Simulation summary

* KCsClI [P4/mmm]: DFT (PBE) computed smallest direct gap 4.032 eV
* indium gallium aluminum phosphide InGaAl2P4 [P-42m]: HSE06@PBE computed smallest direct gap 2.289 eV
* scandium niobate (ScNbO4) [P-4m2], under an applied pressure of 6 GPa: DFT (PBEsol) computed smallest direct gap 2.223 eV; vs lab value: ScNbO4 (monoclinic wolframite-type, P2/c) at ambient pressure: band gap = 4.8 eV (powder, UV-vis diffuse reflectance)
* Sn2S3Te [C2], under an applied pressure of 1 GPa: DFT (PBEsol) computed smallest direct gap 0.934 eV
* sodium iodide (NaI) [Pm-3m]: HSE06@PBE computed smallest direct gap 3.643 eV; vs lab value: NaI (Fm-3m): band gap = 5.9 eV (at an uncertain temperature)
* monoclinic GaAlO3 [C2/m]: HSE06@PBE computed smallest direct gap 5.364 eV; vs lab value: GaAlO3 (alloy, R-3c): band gap = 6.45 eV (film, XPS energy-loss onset)
* Zr2SSe2Te [P3m1]: r2SCAN+D3(BJ) (remark: doubtful: the gap is so narrow that the bands may be crossed or inverted) computed smallest direct gap 0.501 eV
* CuAu-ordered Ga2AsP [P-4m2]: WC computed smallest direct gap 0.998 eV; vs lab value: GaP0.5As0.5 (alloy, F-43m): smallest direct gap = 2.04 eV (polycrystal, 1e+17 carriers per cm³, 300 K, electroreflectance)